Simulation summary

(100)-oriented tetragonal TiSrO₃ surface (space group I4/mcm), 8.2 Å thin film
functional: DFT-LDA
surface energy: 1.37 J m⁻²

CuBi (space group P6₃/mmc)
functional: DFT (PBE)
remark: doubtful
density of electronic states g(E) within roughly 0.4 eV on either side of the Fermi level: 0.436 states/eV per atom

MoW₂Si₆ (space group Fmmm)
functional: DFT (PBEsol)
a: 4.530 Å
lattice constant b: 7.827 Å
unit-cell parameter c: 13.59 Å

ZrCo6Si5Ge (space group P6mm)
functional: PET-OMat-S (machine-learned potential)
cell volume per atom: 12.2 Å3/atom

RbAlO2 (space group Pna21), (010) surface, 11.9 Å film
functional: DFT (PBEsol)
computed electronic band gap: 2.61 eV

(0001)-oriented SnO₂ surface (space group P3₁21), 10.6 Å thin film
functional: DFT (PBE)
avg. NN distance rNN: 1.958 Å
film thickness t from the outermost nuclear positions: 8.166 Å
smallest interatomic separation: 1.933 Å

OsSe₂ (space group Pnnm)
functional: HSE06@PBE
computed minimum direct energy gap: 1.121 eV

ordered Sn₀.₂Si₀.₈C (space group R3m), Liᵢ (q = 0), vs. pure elements, 30 atoms/cell
functional: PET-OMat-S (machine-learned potential)
E_f: 1.32 eV

(110)-oriented AlZnMn₂ surface (space group P4/mmm), 3.9 Å thin film
functional: DFT (PBE)
avg. NN distance rNN: 2.609 Å
film thickness t from the outermost nuclear positions: 2.112 Å
smallest interatomic separation: 2.597 Å

Zn₄RbAs₃ (space group P4/mmm), Hᵢ (q = 0), vs. pure elements, 32 atoms/cell
functional: WC
remark: doubtful: it includes the strain energy of another functional's geometry
E_f: 0.71 eV

ordered Mg₀.₈Zn₀.₂O, (100)-oriented slab, parent-cubic {211} orientation, thickness of about 13 Å, with replacement of the outermost magnesium by tin
functional: PBE+D3(BJ)
ionisation energy: 5.15 eV

SnGeSe2 (space group Pmc21), sheet, 3 layers
functional: HSE06@PBE
remark: doubtful
ionisation energy: 5.03 eV

(10-10)-oriented HfSi surface (space group P6₃/mmc), 9.6 Å thin film
functional: DFT (PBEsol)
computed electronic band gap: 0.00 eV

Hf2Zr2CN3 (space group P-6m2), neutral N-on-C antisite, 32-atom cell
functional: DFT (PBEsol)
mean outward NN displacement Δr around the defect: 0.007 Å
largest host-atom relaxation distance: 0.042 Å

Si2GeN4 (space group P21/m)
functional: PET-OMat-S (machine-learned potential)
E_f: -0.80 eV/atom

WSSe (space group Imm2), atomically thin sheet, 1-layer slab
functional: r2SCAN+rVV10
harmonic mean of the directional hole effective masses: 0.432 m0

Al₄Cu₃Ni (space group P4/mmm), In(Al) (14-fold site), 25% In doping
functional: DFT-LDA
density of electronic states g(E) within roughly 0.4 eV on either side of the Fermi level: 0.240 states/eV per atom

Cu₃TeS₃Cl (space group Cm), V(Cu) (q = 0) (site 1 of 2), +0.5% biaxial strain in the (11-20) plane, 32-atom supercell
functional: DFT (PBE)
mean outward NN displacement Δr around the defect: 0.044 Å
largest host-atom relaxation distance: 0.138 Å

MoW₂S₅Se, V(S) (q = 0) (site 3 of 5) in a sheet, 27-atom simulation cell
functional: HSE06@PBE
remark: doubtful
electron affinity: 4.34 eV

GaAlSb2 (space group P3m1), neutral Sb vacancy (site 1 of 6), 36-atom cell, from the pure elements
functional: DFT-LDA
remark: doubtful
E_f: 2.71 eV

Ti₂Sc₂O₇ (space group C2/m)
functional: DFT (PBEsol)
avg. distance from Ti to its 4 NNs: 1.837 Å

AuYGe (space group P6₃mc)
functional: DFT (PBE)
cell volume per atom: 21.2 Å3/atom
measured: volume = 20.52 Å³/atom (diffraction)

V₂InYO₈ (space group I-4), Vac(V) (q = 0) (site 1 of 2), 24-atom simulation cell
functional: DFT (r2SCAN)
net μ_spin per cell: 5 μB

ordered Mg₀.₂₅Zn₀.₇₅O (space group P3m1), V(O) (q = 0) (site 1 of 4), 32-atom simulation cell
functional: DFT (PBEsol)
mean outward NN displacement Δr around the defect: -0.179 Å
largest host-atom relaxation distance: 0.283 Å